DFT results

B2PAs (I-42d) (-0.8% uniaxial strain along [001]) was studied in DFT-HSE06, where its strain averaged over the two transverse directions equals 0.154 %.
Within DFT-HSE06, ZrGeO4 (P4/nbm) (+2% biaxial strain in the (001) plane) is found to have a theoretical minimum direct energy gap of 5.078 eV, a strain energy of 11.32 meV atom⁻¹ and an average in-plane stress (σxx + σyy)/2 (tensile > 0) of 8.592 GPa.
Within HSE12s, Hf2Ti4NiSb (Pm, monoclinic) ((100) biaxial strain, ε = +0.8%) is found to have a density of electronic states g(E) within roughly 0.2 eV on either side of the Fermi level of 0.730 states/eV per atom, a strain energy of 1.679 meV atom⁻¹ and an average in-plane stress (σxx + σyy)/2 (tensile > 0) of 1.829 GPa.
Pd3TeSe5 (R3) (on the lattice of Pt3TeSe5) was studied in r2SCAN+D3(BJ), where its mean NN distance equals 2.547 angstrom and its average of the 6 shortest interatomic distances from the Pd site equals 2.558 angstrom.
Measurements on H8TiN2F6 (P-3m1) at ambient pressure find a volume of 8.39 Å³/atom (diffraction). Within vdW-DF2, H8TiN2F6 (P-3m1, trigonal) (P = 3 GPa) is found to have a volume per atom of 8.1 Å³ per atom.
TiFe2In (P4/mmm, tetragonal) was studied in DFT-PBEsol, where its net magnetization equals 0.26 μ_B/atom.
Within DFT-r2SCAN, HfNbCPb (P-3m1, trigonal) is found to have a ρ_calc of 11.79 g/cc, a mean NN distance of 2.448 angstrom, an a of 3.360 angstrom, a c-axis length of 14.13 angstrom and an average of the 12 shortest interatomic distances from the Pb site of 3.226 angstrom.
TiNbW2Al12 (Pmmm, orthorhombic) was studied in PET-OMAD-S (machine-learned potential), where its lowest zone-center optical phonon frequency (negative if imaginary) equals 106.9 1/cm.
Within DFT-r2SCAN, Sr8RuPtO12 (R-3, rhombohedral) is found to have a hole conductivity effective mass (directional harmonic mean) of 2.543 m_e and a largest local spin magnetic moment μ_spin of 1.492 μB.
ZrTi3Co2Si2 (Pm) was studied in PET-OMat-S (machine-learned potential), where its volume per atom equals 15.2 Å³ per atom.
Ti2MoCu (Fm-3m, cubic) was studied in DFT-HSE06 (remark: doubtful: it includes the strain energy of another functional's geometry), where its E_form equals -0.05 eV atom⁻¹.
FeCoPt4Ni4 (P4mm, tetragonal) was studied in r2SCAN+rVV10 (remark: doubtful: it includes the strain energy of another functional's geometry), where its E_form equals -0.12 eV atom⁻¹.
Within optB88-vdW, Mg2Hg2BeZn3S8 (Pm) is found to have a theoretical minimum direct energy gap of 0.970 eV.
VRe (Pm-3m) was studied in DFT-r2SCAN, where its ρ_calc equals 14.28 g/cc, its mean NN distance equals 2.616 angstrom, its a equals 3.021 angstrom and its closest interatomic contact involving rhenium equals 2.616 angstrom.
Within PET-OMat-S (machine-learned potential), Co2PtTiSi2 (P-4m2) is found to have a volume per atom of 14.6 Å³ per atom.
Experiment gives unstrained PbTe (phase not stated) a band gap of 0.3 eV (thermal gap from high-temperature conductivity, approximate, intrinsic conductivity slope). Within WC, PbTe (P63/mmc) (+2% uniaxial strain along [0001], other dimensions held) is found to have a theoretical band-gap energy of 0.00 eV.
Y4CoCuS2 (Amm2, orthorhombic) was studied in DFT (LDA), where its density of electronic states g(E) within roughly 0.2 eV on either side of the Fermi level equals 0.640 states/eV per atom.
Experimentally, unstrained HfO2 (P21/c) has a volume of 11.53 Å³/atom (diffraction). o-hafnium(IV) oxide (Pca2_1, orthorhombic) (ε_[001] = -0.75%, uniaxial) was studied in DFT-HSE06, where its volume per atom equals 11.1 Å³ per atom.
HoSb2O4Cl (P4/mmm, tetragonal) was studied in DFT-r2SCAN, where its electron effective mass m* equals 0.28 m_e.
Sr2LiPd4Sb3 (P-4m2, tetragonal) was studied in PET-OMat-S (machine-learned potential), where its volume per atom equals 22.9 Å³ per atom.
Within DFT-PBEsol, In2GaAlP4 (R3m, rhombohedral) ((0001) biaxial strain, ε = +1.6%) is found to have a theoretical minimum direct energy gap of 0.717 eV.
Na2MgCdF6 (R3, rhombohedral) was studied in DFT (LDA) (remark: doubtful: it includes the strain energy of another functional's geometry), where its E_form equals -3.08 eV atom⁻¹.
Within DFT-PBEsol, ilmenite-type zinc tin trioxide (ε_[0001] = -1%, uniaxial) is found to have a volume per atom of 11.4 Å³ per atom.
Ru4PtNi (Cm) (Cm order with 38% unlike pairs) was studied in DFT-HSE06, where its density of electronic states g(E) within roughly 0.4 eV on either side of the Fermi level equals 0.843 states/eV per atom.
Within DFT-r2SCAN, Co2Pd2Cu3 (Imm2) is found to have a net magnetization of 0.63 μ_B/atom.
Au5Zn3 (P4/mmm, tetragonal) ((001) biaxial strain, ε = +0.5%) was studied in HSE03+SOC, where its theoretical band-gap energy equals 0.00 eV.
NbRu2Zn (Fm-3m) was studied in HSEsol, where its K0 equals 258 GPa.
InGa4P3Sb2 (Imm2, orthorhombic) (ε_[001] = +0.8%, uniaxial) was studied in DFT-PBEsol, where its volume per atom equals 24.3 Å³ per atom.
HfTiMo2O10 (P-1, triclinic) (ε_[001] = +1.6%, uniaxial) was studied in DFT-r2SCAN, where its maximum distance from Hf to its first-shell neighbors equals 2.128 angstrom and its strain averaged over the two transverse directions equals -0.270 %.
RuFe3Zn4 (P4/mmm, tetragonal) was studied in PBEsol+DMFT, where its maximum PM-phase persistent d-shell moment equals 2.075 μB and its largest instantaneous d-shell moment m_inst equals 2.400 μB.
ZnTi2O4 (Fd-3m) (+2% biaxial strain in the (111) plane, other dimensions held) was studied in GFN1-xTB (tight binding), where its density of electronic states g(E) within roughly 0.4 eV on either side of the Fermi level equals 1.355 states/eV per atom, its strain energy equals 5.107 meV atom⁻¹ and its average in-plane stress (σxx + σyy)/2 (tensile > 0) equals 3.469 GPa.
Within DFT-PBEsol, W2CoRh (P1, triclinic) (P1-ordered, unlike-pair fraction 67%) is found to have a density of electronic states g(E) within roughly 0.4 eV on either side of the Fermi level of 0.816 states/eV per atom.